Simulation summary

rhombohedral InLaOTe (R3m); MACE-MPA-0 (machine-learned potential); min. optical phonon freq. at Γ (imag. as negative): 48.88 cm^-1
hexagonal Cs-K compound CsK2 (P63/mmc); PBE (remark: doubtful: it includes the strain energy of another functional's geometry); heat of formation: 0.02 eV/atom
tetragonal PbTiO3 (P4mm), -2.4% biaxial strain in the (001) plane; HSE06; calculated energy band gap: 2.99 eV
orthorhombic ordered Si0.5Ge0.5O2 (Cmmm); SevenNet-0 (machine-learned potential); heat of formation: -2.13 eV/atom
tetragonal YGaN2 (yttrium gallium nitride) (P4/mmm); PBE (remark: doubtful); DOS near E_F (about ±0.2 eV): 0.142 states/eV per atom
tetragonal ordered Hf0.5Zr0.5O2 (P-4m2); HSE06@PBE; calculated E_g^dir: 6.345 eV
2H-Se2W, -1.6% uniaxial strain along [1-100]; MACE-MPA-0+D3(BJ) (machine-learned potential); strain energy: 3.203 meV per atom; longitudinal stress in uniaxial tension (+) or compression (−): -3.173 GPa
trigonal Au-Pd-Sn compound AuPdSn2 (P-31m); PBE; average volume per atom: 22.5 A^3/atom
orthorhombic ordered Na1.5Li0.5ZnS2 (Imm2), at 5 GPa; LDA; average volume per atom: 16.7 A^3/atom
hexagonal As3Ca5H (P63/mcm), +2% biaxial strain in the (0001) plane, other dimensions held; B3LYP; calculated E_g^dir: 1.560 eV
Bi2FeAlO6 (R3); SCAN (remark: doubtful: it includes the strain energy of another functional's geometry); heat of formation: -1.84 eV/atom
wurtzite CdTe (P63mc); PBE; average volume per atom: 35.9 A^3/atom [measured: CdTe (F-43m): volume = 34.01 Å³/atom (diffraction)]
PbBi2ZrO6 (Pmm2); r²SCAN; average volume per atom: 17.5 A^3/atom
hexagonal Ta-W-Co compound TaWCo6 (P-6m2); PBE; DOS near E_F (about ±0.2 eV): 0.951 states/eV per atom
rhombohedral InGaO3 (indium gallium oxide) (R-3), +2.4% biaxial strain in the (0001) plane; PBE; lattice constant a: 5.432 Å; c lattice constant: 14.04 Å; D_calc: 6.456 g/cm^3; avg. NN distance r_NN: 2.039 Å; shortest In nearest-neighbour distance: 2.158 Å; longest In bond length in the first coordination shell: 2.319 Å
triclinic LiBiV4O12 (lithium bismuth vanadium oxide) (P-1); PBEsol; effective mass of electrons: 2.08 m_e
antiperovskite CGaMn3, spins ferromagnetic; PBEsol; DOS near E_F (about ±0.4 eV): 0.856 states/eV per atom; spin polarization around the Fermi energy: -26.79 %; maximum atom-resolved spin moment: 1.301 μB [measured: CGaMn3 (Pm-3m): ordered moment = 1.8 μB (for Mn, neutron diffraction)]
trigonal HfZrCrN3 (hafnium zirconium chromium nitride) (P3m1); WC; DOS near E_F (about ±0.4 eV): 0.304 states/eV per atom; maximum atom-resolved spin moment: 1.880 μB
monoclinic Al2GeN4Zn (Pm); HSE06@PBE; calculated energy band gap: 3.02 eV
Ni2NbAsO7 (Cm); r²SCAN; total magnetic moment per atom: 0.00 μ_B/atom
chalcopyrite Sb2SnZn, +0.8% uniaxial strain along [001]; PBEsol; average volume per atom: 31.2 A^3/atom
trigonal N2SiZn (P3m1); WC; effective mass of electrons: 0.22 m_e
tetragonal BaTe3 (barium telluride) (P-421m), +1.2% uniaxial strain along [100]; PET-OMat-S (machine-learned potential); strain energy: 0.293 meV per atom; longitudinal stress in uniaxial tension (+) or compression (−): 0.245 GPa
rhombohedral CN4Nb5 (R-3m); PET-MAD-S 1.6 (machine-learned potential); average volume per atom: 11.0 A^3/atom